DFT results

## Pd6BC (space group P312)
r²SCAN results
compression modulus: 190 GPa

## Ga3NPSb(010) slab (space group Cm), 5.6 Å thin film
LDA results
electron affinity: 4.69 eV

## scheelite-type calcium molybdate(001) slab (space group I4_1/a), 5.7 Å thin film
HSE06 results
calculated direct gap Eg,dir: 5.115 eV
measured: bulk CaMoO4 (I41/a): band gap = 4.76 eV (single crystal, optical absorption edge)

## Bi2Si3O9 (space group P6_3/m), Bi-site Na, site fraction 1/4
PBE0 results
remark: doubtful
calculated largest eigenvalue gap in the neighborhood of the Fermi level: 2.836 eV

## TiTaC (space group R3m), neutral Ti monovacancy (site 1 of 2), simulation box of 24 atoms
r²SCAN+SOC results
density of states N(E) averaged over approximately EF ± 0.4 eV: 0.508 states/eV per atom

## CaAl2Te4 (space group I422)
r²SCAN results
lattice parameter along the a axis: 8.191 Å
lattice constant c: 6.703 Å

## Nb3Au(110) slab (space group P4/mmm), 4.8 Å thin film
HSE06 results
remark: doubtful: it includes the strain energy of another functional's geometry
surface energy per unit area: 1.97 J/m²

## ilmenite nickel titanate (space group R-3), Ni-site Cu, x_Cu = 25%
DD-r²SCANH results
remark: not the ground state
M_tot per cell: 7 μ_B
largest atomic spin magnetic moment: 1.711 μ_B

## YSc6N7 (space group Immm), As substituting for N (site 4 of 4), 1 in 14
HSE06 results
calculated largest eigenvalue gap in the neighborhood of the Fermi level: 0.444 eV
calculated gap between the highest occupied and lowest unoccupied levels: 0.444 eV

## Ta6W5Al (space group Immm)
PBEsol results
volume: 16.5 Å3/atom

## Ir4NiCuGa2 (space group P4/mmm), Ni-site Fe, site fraction 1/4
PBEsol results
substitutional energy: -0.43 eV

## sodium hydrosulfide (NaHS) (space group R3m), (11-20) face, 6.6 Å thin film
HSE06 results
surface energy per unit area: 0.24 J/m²

## Cd5ZnSe5Te (space group P1), Se-site Cl (site 2 of 5), site fraction 1/10
vdW-DF3-opt1 results
remark: doubtful: it includes the strain energy of another functional's geometry
substitutional energy: 0.43 eV

## Zr3B4 (space group Immm)
SevenNet-0 (machine-learned potential) results
remark: without LO-TO splitting
maximum zone-center phonon frequency (no LO-TO splitting): 613 cm-1

## Rb2TaSCl5 (space group I4mm), neutral Ta monovacancy, 36-atom supercell, elemental reference states
PBEsol results
ΔEf: 6.16 eV

## Pt2CuGa(100) slab (space group I4/mmm), 9.9 Å thin film
PBEsol results
remark: doubtful
density of states N(E) averaged over approximately EF ± 0.2 eV: 0.408 states/eV per atom

## BaSeS (space group Cmcm), two-dimensional (2D) nanosheet, thickness 1 layer
HLE17 results
valence band maximum below the vacuum level: 6.13 eV

## Mg3Al2GeO8 (space group Cm), neutral O monovacancy (site 3 of 8), 28-atom supercell, elemental reference states
LDA results
remark: doubtful: it includes the strain energy of another functional's geometry
ΔEf: 4.16 eV

## Fe5Co2Rh (space group I4/mmm)
PBEsol+DMFT results
maximum PM-phase persistent d-shell moment: 2.344 μ_B
instantaneous d-shell moment (maximum over sites): 2.639 μ_B

## InGa3Al4Sb7As (space group P1)
PBEsol results
mixing energy relative to InGa3Al4As8 and InGa3Al4Sb8 in the C2 structure: 8.069 meV per atom

## CsRb3Ba4As2Sb2 (space group I4mm)
HSE06 results
mixing energy relative to Cs2Ba2AsSb and Rb2Ba2AsSb in the P4mm structure: 1.000 meV per atom

## La3AgAl3Ge2 (space group P31m), neutral Al interstitial, 27-atom cell
PBEsol results
density of states N(E) averaged over approximately EF ± 0.4 eV: 0.489 states/eV per atom

## Zr2TiZn3, (101) film, about 12 Å thick ({310} on the underlying cubic axes), with Cu for the outermost Zn
PBEsol results
work function: 4.06 eV

## Sc3In2Te6 (space group C2/m), (010) surface, 12.3 Å film
HSE06 results
remark: doubtful: it includes the strain energy of another functional's geometry
surface energy per unit area: 0.59 J/m²